GW (G₀W₀@r2SCAN) gives TaLiS3 [R3c, rhombohedral] a calculated band gap of 1.30 eV. DFT-PBEsol predicts that BaSnCuSe3 [P21/m] (+1% biaxial strain in the (010) plane) has a volume of 26.5 Å³ per atom. PBEsol0 predicts that In5AlP4Sb2 [Pmm2] has a calculated smallest direct gap of 1.317 eV. MS1 gives cadmium silicon phosphide [I-42d, tetragonal] a volume of 21.3 Å³ per atom. DFT-HSE06 predicts that ZnAgCr4Te8 [F-43m, cubic] has a density of states within about 0.4 eV of the Fermi level of 0.220 states/eV per atom, a spin polarisation near the Fermi level of 18.25 % and a largest spin moment on one atom of 3.388 μB. DFT-r2SCAN gives GaInNa2Te4 [I-42m, tetragonal] a formation energy of -0.70 eV per atom. DFT-PBEsol gives FeHfSb [P63mc, hexagonal] a formation energy of -0.40 eV per atom. DFT-r2SCAN gives IrRuLu2 [Fm-3m, cubic] a density of 14.59 g/cm³, a mean distance to the nearest neighbour of 2.875 Å, a lattice constant a of 6.641 Å and a mean distance from the Lu site to its 8 nearest neighbours of 2.875 Å. SevenNet-l3i5 (machine-learned potential) gives ordered In0.625Ga0.375Bi [C2/m, monoclinic] a lowest optical phonon at the zone centre (negative if imaginary) of -31.22 cm⁻¹. DFT-HSE06 gives CrCaF5 [Immm, orthorhombic] a calculated band gap of 5.28 eV. MACE-MPA-0 (machine-learned potential) gives Ga2ScBaO6 [R-3, rhombohedral] a bulk modulus of 96 GPa. DFT-HSE06 predicts that Ba2LaRuO6 [R-3] has a volume of 15.5 Å³ per atom. Experiment gives Ba2LaRuO6 (P-1) a volume of 15.59 Å³/atom (diffraction).